First-principles data

Crystal & Symmetry & expt. & Theory & Remark & Result \\
\hline
InGaZrSn4O13 & C2/m & - & HSE06 & - & calculated smallest valence-to-conduction band separation at the same k-point 3.40 eV; calculated band gap including spin-orbit coupling 3.40 eV; density 6.31 g/cm^3; energy relative to competing phases 36 meV per atom \\
Rb$_2$PbBr$_4$ & Pbca & - & HSE06 & - & calculated smallest valence-to-conduction band separation at the same k-point 3.39 eV; calculated band gap including spin-orbit coupling 2.73 eV \\
GdCu$_{18}$In$_9$Ga$_8$O$_{36}$ & P3m1 & - & HSE06 & - & calculated smallest valence-to-conduction band separation at the same k-point 1.96 eV \\
LiNiAlBr$_6$ & R3 & - & HSE06 & - & calculated smallest valence-to-conduction band separation at the same k-point 4.13 eV; calculated band gap including spin-orbit coupling 3.72 eV \\
ZnGa$_2$GeP$_4$ & I$\bar{4}$2m & - & HSE06 & - & calculated smallest valence-to-conduction band separation at the same k-point 2.17 eV; calculated band gap including spin-orbit coupling 2.07 eV; density 4.11 g/cm^3; energy relative to competing phases 2 meV per atom \\
CsTlMgSnO$_4$ & P2$_1$ & - & HSE06 & - & calculated smallest valence-to-conduction band separation at the same k-point 4.29 eV; density 5.75 g/cm^3; energy relative to competing phases 81 meV per atom \\
Si$_2$O$_3$Cl$_2$ & R$\bar{3}$ & - & HSE06 & - & calculated smallest valence-to-conduction band separation at the same k-point 7.53 eV \\
ZnBeO2 & I-42d & - & HSE06 & - & calculated smallest valence-to-conduction band separation at the same k-point 4.61 eV; density 4.92 g/cm^3; energy relative to competing phases 55 meV per atom \\
Zr2Se3S3 & P21/m & - & HSE06 & - & calculated smallest valence-to-conduction band separation at the same k-point 1.10 eV; calculated band gap including spin-orbit coupling 0.93 eV \\
ZnScAlO$_4$ & P2/m & - & HSE06 & - & calculated smallest valence-to-conduction band separation at the same k-point 5.22 eV \\
BiVMoO7 & P-1 & - & HSE06 & - & calculated smallest valence-to-conduction band separation at the same k-point 3.09 eV; calculated band gap including spin-orbit coupling 2.66 eV \\
HoZnPO & R$\bar{3}$m & - & HSE06 & 4f levels left out & calculated smallest valence-to-conduction band separation at the same k-point 1.97 eV \\
Tl$_2$WO$_6$ & P2$_1$2$_1$2$_1$ & - & HSE06 & - & calculated smallest valence-to-conduction band separation at the same k-point 2.63 eV; density 9.44 g/cm^3; energy relative to competing phases 32 meV per atom \\
Zn$_3$MoN$_4$ & I$\bar{4}$2m & - & HSE06 & - & calculated smallest valence-to-conduction band separation at the same k-point 3.03 eV; calculated band gap including spin-orbit coupling 2.88 eV; density 5.95 g/cm^3; energy relative to competing phases 16 meV per atom \\
RbNbSe$_2$ & Pnma & - & r²SCAN+rVV10 & - & calculated smallest valence-to-conduction band separation at the same k-point 0.43 eV \\
Rb$_3$Al$_{11}$O$_{18}$ & P2$_1$/m & - & HSE06 & - & calculated smallest valence-to-conduction band separation at the same k-point 4.91 eV \\
Bi2Zr6O15 & P-1 & - & HSE06 & - & calculated smallest valence-to-conduction band separation at the same k-point 3.57 eV \\
BiGaO$_3$ & Cmc2$_1$ & - & HSE06 & - & calculated smallest valence-to-conduction band separation at the same k-point 4.18 eV \\
tetragonal NaGaTe2 & I4/mcm & - & HSE06 & - & calculated smallest valence-to-conduction band separation at the same k-point 1.04 eV; calculated band gap including spin-orbit coupling 0.76 eV \\
ordered Cs$_2$In$_{1.5}$Al$_{0.5}$SiP$_4$ & P222 & - & HSE06 & - & calculated smallest valence-to-conduction band separation at the same k-point 2.15 eV \\
double perovskite Ba2ScTaO6 & Fm-3m & band gap 4.66 eV (powder, diffuse reflectance) & r2SCAN & - & calculated smallest valence-to-conduction band separation at the same k-point 3.62 eV \\
GaSnTaO6 & P42nm & - & r²SCAN0 & - & calculated smallest valence-to-conduction band separation at the same k-point 5.16 eV; density 7.80 g/cm^3; energy relative to competing phases 31 meV per atom \\
Ba$_2$AlSe$_3$ & C2/m & - & HSE06 & - & calculated smallest valence-to-conduction band separation at the same k-point 2.14 eV; calculated band gap including spin-orbit coupling 2.01 eV \\
Bi12In19IrO48 & R-3 & - & HSEsol & - & calculated smallest valence-to-conduction band separation at the same k-point 2.56 eV; calculated band gap including spin-orbit coupling 2.23 eV; density 8.25 g/cm^3; energy relative to competing phases 98 meV per atom \\